Computed values

compound, space group, system, functional, result, observed
Ag2InSn, No. 156, -, PBEsol, lattice constant a 3.260 Å; lattice constant c 18.15 Å; density 8.934 g/cm³; mean distance to the nearest neighbour 2.894 Å; shortest distance from Sn to its first shell of neighbours 2.923 Å; longest distance from Sn to its first shell of neighbours 3.260 Å, -
SnGeSSe, Pm, -, rev-vdW-DF2, lattice constant a 4.430 Å; lattice constant b 3.934 Å; lattice constant c 11.07 Å; density 5.206 g/cm³; mean distance to the nearest neighbour 2.593 Å; β of the conventional cell 90.08 °, -
In3GaO6, No. 146, -2% (0001) biaxial strain, PBE, lattice constant a 5.346 Å; lattice constant c 14.72 Å; density 6.975 g/cm³; mean distance to the nearest neighbour 2.059 Å; shortest distance from In to its first shell of neighbours 2.116 Å; longest distance from In to its first shell of neighbours 2.293 Å, -
beta-Fe2PO5, -, -2% (001) biaxial strain, PBEsol, lattice constant a 5.228 Å; lattice constant c 12.75 Å; density 4.245 g/cm³; mean distance to the nearest neighbour 1.718 Å; shortest distance from P to its first shell of neighbours 1.530 Å; longest distance from P to its first shell of neighbours 1.530 Å, "unstrained Fe2PO5 (α, Pnma): density = 4.039 g/cm³ (single crystal); unstrained Fe2PO5 (β, I41/amd): a = 5.336, c = 12.457 Å"
ScTaAs2I2, No. 6, under 1 GPa, PBE+D3(BJ), lattice constant a 6.141 Å; lattice constant b 3.772 Å; lattice constant c 6.746 Å; density 6.690 g/cm³; mean distance to the nearest neighbour 2.650 Å; mean distance from the Sc site to its 3 nearest neighbours 2.681 Å, -
SnSi2O6, No. 15, +1% (100) biaxial strain, PBEsol, lattice constant a 9.687 Å; lattice constant b 9.031 Å; lattice constant c 5.431 Å; density 4.027 g/cm³; mean distance to the nearest neighbour 1.670 Å; shortest distance from O to its first shell of neighbours 1.609 Å, -
B2 ScRu, -, -, PBEsol, lattice constant a 3.169 Å; density 7.620 g/cm³; mean distance to the nearest neighbour 2.744 Å, "a = 3.203 Å (diffraction), density = 7.4 g/cm³ (B2)"
CaZrCo4Si4, C2/m, -1.5% uniaxial strain along [010], PBEsol, lattice constant a 10.37 Å; lattice constant b 3.730 Å; lattice constant c 7.586 Å; density 5.827 g/cm³; mean distance to the nearest neighbour 2.351 Å; shortest distance from Zr to its first shell of neighbours 2.884 Å, -
GeSb2S4, No. 160, -, rev-vdW-DF2, lattice constant a 3.864 Å; lattice constant c 37.68 Å; density 4.543 g/cm³; mean distance to the nearest neighbour 2.661 Å; shortest distance from Sb to its first shell of neighbours 2.664 Å; longest distance from Sb to its first shell of neighbours 2.914 Å, -
Cs2Fe5Sb4, No. 63, -, PBE, lattice constant a 12.22 Å; lattice constant b 6.699 Å; lattice constant c 13.12 Å, -
Fe2B (diiron boride), No. 140, ferromagnetic, LDA, lattice constant a 4.944 Å; lattice constant c 4.042 Å; density 8.236 g/cm³; mean distance to the nearest neighbour 2.081 Å, "Fe2B (I4/mcm): a = 5.109, c = 4.249 Å, density = 7.43 g/cm³"
CsRb3Co2O5, No. 15, -, PBE+U, lattice constant a 7.192 Å; lattice constant b 17.85 Å; lattice constant c 7.417 Å; β of the conventional cell 105.1 °, -